Simulation summary

crystal, symmetry, functional, atomic volume [Å³ per atom], experiment
Bi2CdS4, #12, r²SCANh, 25.2, -
AlB2-type TaB2, P6/mmm, PBE0, 9.1, volume 8.93 Å³/atom (diffraction)
cubic Laves phase NbCo2, -, LDA, 11.9, volume 12.95 Å³/atom (diffraction)
Ba3MgTa2O9, #164, RPBE, 14.4, volume 13.65 Å³/atom (diffraction)
TmPt3, Pm-3m, HSE06, 16.6, volume 16.48 Å³/atom (diffraction)
YGa, #63, RPBE, 24.8, volume 23.79 Å³/atom (diffraction)
Er, P63/mmc, r²SCAN0, 31.7, "volume 30.50 Å³/atom (43 K, diffraction)"
NdAlGe, #109, PBE+D3, 21.7, -
K2SiO3, #14, optB86b-vdW, 16.6, volume 16.80 Å³/atom (diffraction)
LuIr2, Fd-3m, r2SCAN, 17.4, volume 17.18 Å³/atom (diffraction)
tolbachite (CuCl2), C2/m, SCAN, 22.4, volume 21.92 Å³/atom (diffraction)
Na3AlF6, #14, "PET-OMat (a learned potential that was trained on PBE), at its own relaxed structure and not DFT's", 12.2, volume 11.75 Å³/atom (diffraction)